hybrid DFT (HSE06) run on YRhAuCd (Pmmm) finished: wavenumber of the lowest-lying optical phonon at the Brillouin zone centre (negative if imaginary) = 53.44 cm-1
DFT-PBEsol run on AlRbCs2F6 (Fm-3m) finished: average volume per atom = 18.2 Å^3/atom
DFT-PBEsol run on BaAl2O4 (C2), -3.6% uniaxial strain along [001], other dimensions held finished: wavenumber of the lowest-lying optical phonon at the Brillouin zone centre (negative if imaginary) = 65.25 cm-1, orientationally averaged electronic relative permittivity ε_r,∞ = 3.114, mean long-wavelength refractive index = 1.765; vs experimental value: unstrained BaAl2O4 (P63): refractive index 1.683 (at 589 nm)
DFT (r2SCAN) run on ordered Hg0.25Mg0.75S (R3m) (remark: without LO-TO splitting) finished: ω_max(Γ) = 394 cm-1
DFT (r2SCAN) run on SnMg3CaN4 (Cm) finished: static relative permittivity = 25.9
DFT (r2SCAN) run on CuPtY2 (Amm2), constrained to the La2PtCu lattice finished: N(E) within ~0.2 eV of E_F = 0.699 states/eV per atom, mean magnitude of the group velocity on the Fermi surface = 3.774 10⁵ m/s
DFT (LDA) run on Cu2HgSnSe2Te2 (Fmm2) finished: average volume per atom = 26.6 Å^3/atom
hybrid DFT (HSE06) run on Rh2O3(II)-type In2O3, biaxially strained by +1.5% in the (001) plane finished: computed direct band gap = 2.408 eV; vs experimental value: unstrained In2O3 (cubic bixbyite, Ia-3): band gap 2.9 eV